Simulation summary

Within DFT-r2SCAN, Cd₆Te₅Se (P31m) is found to have a volume per atom of 34.1 A^3/atom.

Within PBE+U, Cs₆FeNiO₅ (Cm) is found to have a volume per atom of 26.7 A^3/atom.

LaMnO3 (Pm-3m) was studied in SevenNet-0 (machine-learned potential), where its volume per atom equals 12.3 A^3/atom. In the lab, LaMnO3 (Pnma) shows a volume of 12.24 Å³/atom (298 K, diffraction).

DyY (P-6m2) was studied in DFT (LDA), where its volume per atom equals 28.8 A^3/atom.

Within EAM (force field), CoNi₂Cu (C2/m) ((001)-plane biaxial strain: -2%) is found to have a volume per atom of 11.0 A^3/atom.

PbGe₁₁ (P3m1) was studied in GFN1-xTB (tight binding), where its volume per atom equals 25.5 A^3/atom.

MoNi (P-6m2) was studied in EAM (force field), where its volume per atom equals 14.3 A^3/atom.

Within DFT-PBEsol, Zn₃SeTe₂ (P-3m1) is found to have a volume per atom of 21.2 A^3/atom.

Ba3HfSn2O9 (Cmmm) was studied in DFT-PBEsol, where its volume per atom equals 14.1 A^3/atom.

In3GaTe4 (I422) (-0.8% uniaxial strain along [001]) was studied in DFT-PBEsol, where its volume per atom equals 29.3 A^3/atom.

Ba₂TiMnO₆ (P4/mmm) was studied in MACE-MPA-0 (machine-learned potential) (remark: not the ground state), where its volume per atom equals 13.0 A^3/atom.

K₂PbSnF₆ (P4/mmm) was studied in PET-MAD-S 1.6 (machine-learned potential), where its volume per atom equals 21.0 A^3/atom.

Within DFT-PBEsol, GeSnSi4N8 (P1) (-1.2% uniaxial strain along [100]) is found to have a volume per atom of 10.6 A^3/atom.

B2 TiZn (Pm-3m) was studied in DFT-r2SCAN, where its volume per atom equals 15.2 A^3/atom.

Fe4Co4CN (P4/mmm) was studied in DFT-PBEsol, where its volume per atom equals 10.0 A^3/atom.

Within DFT-PBE, Ga₂PAs (P-4m2) is found to have a volume per atom of 22.2 A^3/atom.